crystal & space group & system & method & remark & result & experimental value \\
\hline
VAu2 & Cmcm & - & BEEF-vdW & - & total magnetic moment per atom 0.00 μ_B/atom & - \\
La2MnZnAs2S2 & P-4m2 & - & PBEsol & - & ρ 5.783 g cm⁻³; mean NN distance 2.657 Å; a 4.433 Å; c-axis lattice parameter 8.943 Å; S-site bond length averaged over the 4 nearest neighbours 2.740 Å & - \\
K7Ag5Sb4O16 & P2 & - & r²SCANh & - & calculated energy gap 2.18 eV & - \\
LiNbRhTl & F-43m & - & r2SCAN & - & calculated energy gap 0.96 eV & - \\
MnCo2Ge & Fm-3m & - & LDA & - & density of states within about 0.2 eV of the Fermi energy 0.322 states/eV per atom; average v_F 5.041 10⁵ m/s; spin polarisation in the vicinity of the Fermi level 92.37 %; largest single-site spin moment (m_max) 3.235 μ_B & ordered moment = 3.25 μB (for Mn, XMCD) \\
TaPtSe3Te & Cm & - & MS-B86bl & - & density of states within about 0.2 eV of the Fermi energy 0.541 states/eV per atom & - \\
AgInTe2 & Pmc21 & - & B1WC & - & threshold energy for strong absorption (10 per micrometer) 2.231 eV; reflectance R at λ = 589 nm 27.61 %; n at 589 nm 3.158; absorption index k at 589 nm 0.400; n at 193 nm 1.579; absorption index k at 193 nm 2.244 & AgInTe2 (chalcopyrite, I-42d): refractive index = 3.4 \\
GaAl5P4N2 & Cm & - & PBEsol & - & formation energy -0.60 eV per atom & - \\
CaCrF6 & R-3 & - & r²SCAN+rVV10 & - & V/N 13.3 Å3/atom & volume = 14.54 Å³/atom (diffraction) \\
Ga4AlP2As3 & Imm2 & under biaxial strain of -1.2% in the (010) plane & PBEsol & - & harmonic average of the effective mass of holes over crystal directions 0.174 m_0; median optical transition energy E_med 4.206 eV; strain energy E_s 3.411 meV per atom; ⟨σ_∥⟩ (tension positive) -2.008 GPa & - \\
K2VCl3F & Immm & alternating spin-up and spin-down (110) planes & optB88-vdW & - & total magnetic moment per atom 0.00 μ_B/atom & - \\
Ti2NbMoSe8 & Cm & under biaxial strain of +0.5% in the (100) plane & rVV10 & - & V/N 22.6 Å3/atom & - \\
Zr2CoSb & P21/m & - & PBEsol & - & V/N 19.2 Å3/atom & - \\
CoGaGe & P4/nmm & under biaxial strain of +2.4% in the (001) plane & LDA & - & V/N 14.1 Å3/atom & - \\
cesium lead bromide & I4/mcm & - & SevenNet-0 (machine-learned potential) & - & formation energy -1.43 eV per atom & - \\
lanthanum yttrium oxide & P-6m2 & under biaxial strain of -0.8% in the (0001) plane & MACE-MPA-0+D3(BJ) (machine-learned potential) & - & V/N 20.4 Å3/atom & - \\
H4MnP3NS6 & R3 & - & PET-OMat-S (machine-learned potential) & - & formation energy -0.33 eV per atom & - \\
Fe5PdNi6 & Cmmm & -4.5% uniaxial strain along [100], other dimensions held & vdW-DF2 & - & total magnetic moment per atom 1.32 μ_B/atom & - \\
TaPt3 & I4/mmm & - & LDA & - & density of states within about 0.2 eV of the Fermi energy 0.346 states/eV per atom & - \\
Rh2O3(II)-type iron(III) oxide & - & under biaxial strain of -0.75% in the (100) plane & PBEsol+DMFT & - & maximum long-time d-shell magnetic moment in the paramagnetic phase 4.716 μ_B; largest instantaneous d-shell magnetic moment 4.742 μ_B & - \\
W2MoCo3 & Pmm2 & at 1.5 GPa & rev-vdW-DF2 & - & density of states within about 0.2 eV of the Fermi energy 1.158 states/eV per atom & - \\
Hf4FeCuP2 & Pm & uniaxially strained by +3% along [001], zero transverse strain & PBEsol & - & density of states within about 0.2 eV of the Fermi energy 0.635 states/eV per atom; strain energy E_s 10.18 meV per atom; longitudinal stress in uniaxial tension (+) or compression (−) 7.307 GPa & - \\
iron(III) fluoride & Pm-3m & moments aligned in the same direction & LDA (VWN) & - & total magnetic moment per atom 1.12 μ_B/atom & - \\
Tl4MnSnF12 & R-3m & under biaxial strain of +0.5% in the (0001) plane & r2SCAN & - & electron effective mass m* 4.65 m_0 & - \\
orpiment (arsenic(III) sulfide) & - & under biaxial strain of +1% in the (010) plane & HSE06+D3(BJ) & - & calculated energy gap 2.83 eV & unstrained As2S3 (orpiment, P21/c): band gap = 2.6 eV (approximate) \\
Hf8Ru3Pd & P4/mmm & - & BLYP & doubtful: it includes the strain energy of another functional's geometry & formation energy -0.47 eV per atom & - \\
Ti2VSi3 & Amm2 & under biaxial strain of -1% in the (010) plane & r2SCAN & - & a 3.529 Å; cell parameter along the b axis 3.779 Å; c-axis lattice parameter 12.36 Å; ρ 4.653 g cm⁻³; mean NN distance 2.590 Å; shortest center-to-vertex distance in the V coordination polyhedron 2.594 Å & - \\
Ca2Zr2N5 & P4/mmm & lattice parameters set to Ba2Zr2N5 values & PBEsol & - & bulk modulus 65 GPa & - \\
C5H12N2S & P21/c & at p = 1 GPa & r²SCAN+D3(BJ) & doubtful: two programs disagree under rVV10 & a 8.738 Å; dilatation ΔV/V -7.305 % & - \\
Rb2CuPo2 & Ibam & under biaxial strain of +1.5% in the (001) plane & r2SCAN & - & V/N 41.3 Å3/atom & - \\
AuCd-type MoPt & - & under biaxial strain of +3% in the (001) plane & HSE06 & - & density of states within about 0.2 eV of the Fermi energy 0.520 states/eV per atom; average v_F 4.616 10⁵ m/s & - \\
NpN2 & Fm-3m & - & PBEsol & - & V/N 11.5 Å3/atom & volume = 12.57 Å³/atom (298 K, diffraction) \\